Computed values

trigonal Ba2Ag [#164] | r2SCAN meta-GGA | V/N 52.7 A^3/atom
monoclinic Sn2TiPtS4Te4 [#8] | PET-MAD-S 1.6 (machine-learned potential) | V/N 26.5 A^3/atom
HfTiMoCo [F-43m] | MACE-MPA-0 (machine-learned potential) | V/N 15.6 A^3/atom
monoclinic MgCd4BeS3Te3 [#8] | r2SCAN meta-GGA | V/N 27.3 A^3/atom
Mo4AlS8 [I-4m2] | GGA-PBEsol (remark: doubtful: the cell isn't fully relaxed) | V/N 17.3 A^3/atom; vs experimental value: Mo4AlS8 (F-43m): volume 17.65 Å³/atom (diffraction)
orthorhombic ordered BaSi0.5Ge1.5 [#44] | GGA-PBEsol | V/N 26.8 A^3/atom
rhombohedral Ba2AuO2Cl [#166] | SevenNet-0 (machine-learned potential) | V/N 26.9 A^3/atom
triclinic Ag2HgGeSOTe2 [#1] | GGA-PBEsol | V/N 23.1 A^3/atom